DFT results

crystal & symmetry & system & expt. & functional & volume [Å^3/atom] \\
\hline
A15 PtMo3 & Pm-3n & biaxially strained by +2% in the (111) plane & unstrained PtMo3 (Pm-3n): volume 15.50 Å³/atom (diffraction) & PET-MAD-S 1.6 (machine-learned potential) & 15.7 \\
zinc-blende GaAs & - & - & volume 22.59 Å³/atom (diffraction) & GGA-PBE & 23.7 \\
ordered SnS0.6Se1.4 & P3m1 & biaxially strained by -1.5% in the (0001) plane & - & rev-vdW-DF2 & 24.9 \\
Al3Y & Fm-3m & - & - & r²SCAN & 19.8 \\